Simulation summary

| Crystal | Space group | Case | Method | Remark | Result | measured |
|---|---|---|---|---|---|---|
| Bi₄S₃Te₃ | Immm | external pressure of 2 GPa | r2SCAN+rVV10 | - | density of electronic states g(E) within roughly 0.2 eV on either side of the Fermi level 0.610 states/eV per atom | - |
| Zn2PF | P-6m2 | - | DFT-LDA | - | cell volume per atom 16.0 Å^3/atom | - |
| TiCs₃F₇ | P4/mbm | - | GGA-PBE | doubtful | electron effective mass 9.03 m_0 | - |
| InSb | P4/mmm | external pressure of 0.5 GPa | GGA-PBEsol | - | dilatation ΔV/V -0.952 % | - |
| Cs2NaYCl6 | Fm-3m | - | HSE06@PBE | - | calculated band-gap energy 6.65 eV | - |
| magnesite (MgCO₃) | R3̄c | +3% (112̄0) biaxial strain | MACE-MPA-0 (machine-learned potential) | - | cell volume per atom 10.1 Å^3/atom | unstrained MgCO3 (R-3c): volume = 9.32 Å³/atom (diffraction) |
| PbCoNa₂O₄ | C2/m | - | PET-OMat-S (machine-learned potential) | - | cell volume per atom 12.5 Å^3/atom | - |
| CoRuSi₄ | R3̄m | - | PET-OMat-S (machine-learned potential) | - | softest optical mode frequency at q = 0 (negative if unstable) 118.1 1/cm | - |